First-principles data

cotunnite-type PbBr2 [Pnma] was studied in vdW-DF-C09, where its volume equals 30 Å^3/atom. In experiments on it, the volume is 30.32 Å³/atom (diffraction).
NaScSe2O6 [Pnma] (+4.5% shear strain between [010] and [100]) was studied in DFT (PBEsol) (remark: doubtful: the cell isn't fully relaxed), where its me* equals 3.15 m₀.
Fe2V2O7 [Fdd2] was studied in r2SCAN meta-GGA, where its maximum site-projected spin moment equals 3.670 μB.
Within PW91, HfNb7C2N6 [Pmm2] (remark: doubtful: it includes the strain energy of another functional's geometry) is found to have a formation energy per atom of -1.2 eV per atom.
TaMoSe2Te2 [P3m1] was studied in r2SCAN meta-GGA, where its density of states N(E) averaged over approximately EF ± 0.2 eV equals 0.467 states/eV per atom.
YScGaN3 [P3m1] was studied in PET-OMat-S (machine-learned potential), where its c44 equals 60.99 GPa.
Within r2SCAN meta-GGA, Rh [Fm-3m] is found to have a volume of 14 Å^3/atom. Experiment gives it a volume of 13.75 Å³/atom (diffraction).
YSc2InN4 [R-3m] was studied in DFT (PBEsol), where its volume equals 12 Å^3/atom.